* tetradymite-type Sb2SeTe2: DFT-LDA (remark: without LO-TO splitting) maximum zone-center phonon frequency (no LO-TO splitting) 184 1/cm; vs lab value: highest zone-centre phonon = 168 cm⁻¹ (rhombohedral tetradymite-type, 300 K, polarised micro-Raman)
* MgHgSe2 (P3m1): WC (remark: without LO-TO splitting) maximum zone-center phonon frequency (no LO-TO splitting) 275 1/cm
* intermetallic Zr2Cd (I4/mmm): GGA-PBE (remark: without LO-TO splitting) maximum zone-center phonon frequency (no LO-TO splitting) 176 1/cm
* silver tantalum niobium oxide (Ag2TaNbO6) (R3): MACE-MPA-0 (machine-learned potential) (remark: without LO-TO splitting) maximum zone-center phonon frequency (no LO-TO splitting) 868 1/cm
* GeSi2O6 (C2), -2% uniaxial strain parallel to [001]: rigid-ion Morse (force field) (remark: without LO-TO splitting) maximum zone-center phonon frequency (no LO-TO splitting) 1047 1/cm
* GaAl2P2As (Cm): SevenNet-l3i5 (machine-learned potential) (remark: without LO-TO splitting) maximum zone-center phonon frequency (no LO-TO splitting) 405 1/cm
* GeSe, sheet: PET-OMAD-S (machine-learned potential) (remark: without LO-TO splitting) maximum zone-center phonon frequency (no LO-TO splitting) 229 1/cm
* marcasite-type osmium diphosphide (Pnnm): GGA-PBE (remark: without LO-TO splitting) maximum zone-center phonon frequency (no LO-TO splitting) 524 1/cm
* lead hafnium tin oxide (Pb2HfSnO6) (Pmm2): MACE-MPA-0 (machine-learned potential) (remark: without LO-TO splitting) maximum zone-center phonon frequency (no LO-TO splitting) 678 1/cm
* iridium cobalt nickel silicide (IrCo2NiSi8) (R3m): PET-OMat-S (machine-learned potential) (remark: without LO-TO splitting) maximum zone-center phonon frequency (no LO-TO splitting) 372 1/cm
* indium gallium phosphide (In2GaP3) (I-4m2): PET-OMat-S (machine-learned potential) (remark: without LO-TO splitting) maximum zone-center phonon frequency (no LO-TO splitting) 333 1/cm
* Zn5SSe3Te (Imm2), +0.8% biaxial strain in the (001) plane: GGA-PBE (remark: without LO-TO splitting) maximum zone-center phonon frequency (no LO-TO splitting) 273 1/cm
* tantalum titanium silicide (TaTi3Si4) (Pmmm): PET-OMat-S (machine-learned potential) (remark: without LO-TO splitting) maximum zone-center phonon frequency (no LO-TO splitting) 381 1/cm
* La4MgOS6 (P6_3mc): GGA-PBE (remark: without LO-TO splitting) maximum zone-center phonon frequency (no LO-TO splitting) 361 1/cm
* BiSbTe3, freestanding sheet, in-plane strain: +1%, biaxial: GGA-PBEsol (remark: without LO-TO splitting) maximum zone-center phonon frequency (no LO-TO splitting) 166 1/cm
* intermetallic WMo (Cmmm), (010) biaxial strain, ε = -2%: PET-OMat-S (machine-learned potential) (remark: without LO-TO splitting) maximum zone-center phonon frequency (no LO-TO splitting) 255 1/cm